Calculated properties

tetragonal Mg2STe in I-42d by GGA-PBEsol => ρ 3.157 g/cc, average nearest-neighbor distance ⟨dNN⟩ 2.543 Å, a 6.057 Å, unit-cell parameter c 11.94 Å, average distance from the Mg site to its 4 nearest neighbors 2.620 Å
InGaAlSb3 in Cm, +3% uniaxial strain along [001], other dimensions held by r²SCAN (remark: without LO-TO splitting) => highest phonon wavenumber at q = 0 (without LO–TO splitting) 300 cm^-1
tetragonal Hf2TiRu in P4/mmm by MACE-MPA-0 (machine-learned potential) => average volume per atom 18.4 Å³/atom
AuCrS2 in P2/c by DFT-LDA (remark: not the ground state; doubtful: it includes the strain energy of another functional's geometry) => E_form -0.44 eV per atom
SrHOCl in P63mc, +0.75% biaxial strain in the (11-20) plane by HSE (remark: doubtful) => hole effective mass (harmonic mean over directions) 1.787 m_0
orthorhombic YGe3 in Cmcm, 8 GPa by r²SCAN => average volume per atom 19.0 Å³/atom
tetragonal NbNi2Si2 in I4/mmm by HSE (remark: doubtful: it includes the strain energy of another functional's geometry) => E_form -0.65 eV per atom
monoclinic Na2AuGaF6 in C2/m, biaxial ε∥ = +1%, (100) plane by r²SCAN => effective mass of electrons 0.87 m_0
hexagonal Ru7Co3 in P-6m2 by DFT-LDA (remark: doubtful) => magnetization M 0.26 μ_B/atom
Mg6SnSSe6 in R3m by SevenNet-0 (machine-learned potential) => E_form -1.11 eV per atom
tetragonal Ti2CoN2 in I4/mmm by RPA@PBEsol (remark: doubtful: it includes the strain energy of another functional's geometry) => E_form -1.31 eV per atom
Cd2HgZnTe4 in Pm by MACE-MPA-0 (machine-learned potential) => K0 37 GPa
Hf3Co3Cu4 in P3m1 by r²SCAN => density of electronic states g(E) within roughly 0.2 eV on either side of the Fermi level 0.742 states/eV per atom, spin polarization near the Fermi level -36.29 %, largest on-site spin moment 1.986 μ_B
hexagonal SrPtNi4 in P-6m2 by r²SCAN => density of electronic states g(E) within roughly 0.2 eV on either side of the Fermi level 0.876 states/eV per atom, spin polarization near the Fermi level -68.01 %, largest on-site spin moment 0.660 μ_B
tetragonal MgZn2O3 in I-4m2, (110)-plane biaxial strain: +2%, cell clamped out of plane by GGA-PBEsol => average nearest-neighbor distance ⟨dNN⟩ 1.998 Å, shortest center-to-vertex distance in the Mg coordination polyhedron 1.995 Å, maximum distance from Mg to its first-shell neighbors 1.995 Å
rhombohedral Rb3K2LiAs2 in R-3m, fixed Rb3K2LiSb2 cell by GGA-PBEsol => shear modulus (VRH average) 4.64 GPa, Hill Young's modulus EH 11.53 GPa, c11 16.95 GPa, c12 6.66 GPa, c13 1.89 GPa
karrooite (magnesium dititanate), (010)-plane biaxial strain: +1.6%, cell clamped out of plane by PET-OMAD-S (machine-learned potential) => strain energy per atom 6.744 meV atom⁻¹, mean in-plane stress σ∥ (positive = tensile) 5.754 GPa
trigonal silicon carbide in P3m1, under uniaxial strain of -2% in the [1-100] direction by DFT-LDA => average volume per atom 10.1 Å³/atom; vs expt.: unstrained SiC (R3m): volume 10.33 Å³/atom (diffraction)
tetragonal Zn5OTe4 in I-4 by HSE => ρ 5.794 g/cc, average nearest-neighbor distance ⟨dNN⟩ 2.330 Å, a 9.182 Å, unit-cell parameter c 5.802 Å, average distance from the O site to its 4 nearest neighbors 2.037 Å
rhombohedral GdTlSe2 in R-3m by B3PW91 => calculated bandgap 1.86 eV
rhombohedral Sn2Te3 in R-3m by DFT-LDA => density of electronic states g(E) within roughly 0.2 eV on either side of the Fermi level 0.496 states/eV per atom
tetragonal CoRh6Ag in P4/mmm by GGA-PBEsol (remark: not the ground state) => ρ 12.00 g/cc, average nearest-neighbor distance ⟨dNN⟩ 2.623 Å, a 5.382 Å, unit-cell parameter c 3.746 Å, average distance from the Ag site to its 12 nearest neighbors 2.713 Å
triclinic C7H9NO2S in P1, 2 GPa by rVV10 (remark: doubtful: the cell isn't fully relaxed) => average volume per atom 8.6 Å³/atom; vs expt.: C7H9NO2S (P1) at ambient pressure: volume 10.14 Å³/atom (295 K, diffraction)
monoclinic Ag2ZnSnSTe3 in Cm by r²SCAN (remark: doubtful: so small a gap may close between the k-points) => calculated bandgap 0.04 eV